We ran hybrid DFT (HSE06) on CuMg3S5Y (Cmcm) and found that its theoretical minimum direct band gap is 2.81 eV.

When ordered ZnGa1.5Al0.5O4 (R-3m) is calculated with hybrid DFT (HSE06), the theoretical minimum direct band gap is 4.84 eV and the theoretical band gap with SOC is 4.70 eV.

We ran hybrid DFT (HSE06) on FrRbS (P-62m) and found that its theoretical minimum direct band gap is 2.51 eV and its theoretical band gap with SOC is 2.48 eV.

We ran hybrid DFT (HSE06) on rutile HfO2 (P42/mnm) and found that its theoretical minimum direct band gap is 5.63 eV and its theoretical band gap with SOC is 5.63 eV. When HfO2 (monoclinic, P21/c) is measured, the smallest direct gap is 5.61 eV (powder, 300 K, diffuse reflectance) and the band gap is 5.54 eV (single crystal, optical measurement quoted from earlier work).

We ran hybrid DFT (HSE06) on Cs2Ca2BiSb (P4mm) and found that its theoretical minimum direct band gap is 2.08 eV and its theoretical band gap with SOC is 1.58 eV.

We ran hybrid DFT (HSE06) on Al2Te2Se (Pm) and found that its theoretical minimum direct band gap is 1.31 eV and its theoretical band gap with SOC is 1.29 eV.

We ran r²SCAN+rVV10 on Ag2HgSSe3Si (Cm) and found that its theoretical minimum direct band gap is 0.70 eV.

When Ge2RaSeSi2Sr2 (I4cm) is calculated with hybrid DFT (HSE06), the theoretical minimum direct band gap is 1.21 eV and the theoretical band gap with SOC is 1.21 eV.

When Al2GeO4 (Ama2) is calculated with hybrid DFT (HSE06), the theoretical minimum direct band gap is 5.43 eV and the theoretical band gap with SOC is 5.31 eV.

We ran hybrid DFT (HSE06) on NaGa5S8 (Cmc21) and found that its theoretical minimum direct band gap is 2.91 eV and its theoretical band gap with SOC is 2.56 eV.

We ran hybrid DFT (HSE06) on BNO3SnTi (P3) and found that its theoretical minimum direct band gap is 2.96 eV and its theoretical band gap with SOC is 2.49 eV.

We ran hybrid DFT (HSE06) on N4Si2W (R3m) and found that its theoretical minimum direct band gap is 3.19 eV and its theoretical band gap with SOC is 2.74 eV.

We ran DFT (r2SCAN) on As4In3MgPSi (C222) and found that its theoretical minimum direct band gap is 0.75 eV.

We ran hybrid DFT (HSE06) on S2Zn (P-42_1m) and found that its theoretical minimum direct band gap is 3.50 eV, its theoretical density is 2.94 g/cm3 and its E_hull (compound itself excluded from the hull) is 147 meV per atom.

When CsGaSe2-mC64 is calculated with hybrid DFT (HSE06), the theoretical minimum direct band gap is 2.98 eV and the theoretical band gap with SOC is 2.91 eV.

We ran DFT (r2SCAN) on ordered NaCuMg0.5Zn0.5Te2 (P2_1/m) and found that its theoretical minimum direct band gap is 0.73 eV.